DFT (LDA) gives CaCdF4 (space group P4/mmm) (-1.6% biaxial strain in the (100) plane) a volume per atom of 12.6 Å³ per atom. DFT-PBEsol gives GeSiO₄ (space group Cmmm) (-2% biaxial strain in the (001) plane) a volume per atom of 8.5 Å³ per atom. DFT-PBE predicts that DyCoTl (space group Pnma) has a volume per atom of 21.0 Å³ per atom. SevenNet-l3i5 (machine-learned potential) predicts that Cs (cesium) (space group Im3̄m) (+1.5% biaxial strain in the (111) plane) (remark: doubtful: the result may have an error that comes from the set-up or the analysis) has a volume per atom of 110.0 Å³ per atom. In experiments on unstrained Cs (Im-3m), the volume is 110.45 Å³/atom (5 K, diffraction). DFT-PBEsol gives hexagonal lithium phosphide (+1% biaxial strain in the (11-20) plane) a volume per atom of 14.7 Å³ per atom. As measured, unstrained Li3P (P63/mmc) has a volume of 14.63 Å³/atom (167 K, diffraction). PBE+U gives Pb2HfTiO6 (space group Fm-3m) a volume per atom of 13.6 Å³ per atom. PET-OMat-S (machine-learned potential) gives InAl₃N₄ (space group P3m1) (at 8 GPa) a volume per atom of 11.4 Å³ per atom. MACE-MPA-0 (machine-learned potential) predicts that Fe (iron) (space group I4/mmm) (remark: doubtful) has a volume per atom of 10.3 Å³ per atom. In the lab, Fe (Im-3m) shows a volume of 11.70 Å³/atom (8 K, diffraction). DFT (LDA) gives HgPBr (space group Cm) (+1.5% biaxial strain in the (001) plane) a volume per atom of 26.0 Å³ per atom. DFT-r2SCAN predicts that InTe (space group Fm-3m) (at 1 GPa) has a volume per atom of 29.6 Å³ per atom. As measured, InTe (Fm-3m) at ambient pressure has a volume of 29.22 Å³/atom (diffraction). revTPSS predicts that MnGe2 (space group I4/mcm) has a volume per atom of 14.2 Å³ per atom. DFT-PBEsol predicts that Pt₈Ge₃Si₅ (space group Pm) (+1% biaxial strain in the (001) plane) has a volume per atom of 15.6 Å³ per atom. PBE+D4 gives Hg₂SeTe (space group R3m) a volume per atom of 32.2 Å³ per atom. DFT-PBE predicts that Cs3NbAl2C3 (space group P-62m) has a volume per atom of 22.8 Å³ per atom. DFT-PBEsol predicts that huntite-type LaFe₃B₄O₁₂ (remark: not the ground state) has a volume per atom of 10.2 Å³ per atom. When LaFe3B4O12 (R32) is measured, the volume is 10.09 Å³/atom (diffraction). DFT-PBEsol predicts that α-cristobalite germanium dioxide (space group P4₁2₁2) (+0.5% uniaxial strain along [110]) has a volume per atom of 14.9 Å³ per atom. In the lab, unstrained GeO2 (P42/mnm) shows a volume of 9.26 Å³/atom (diffraction).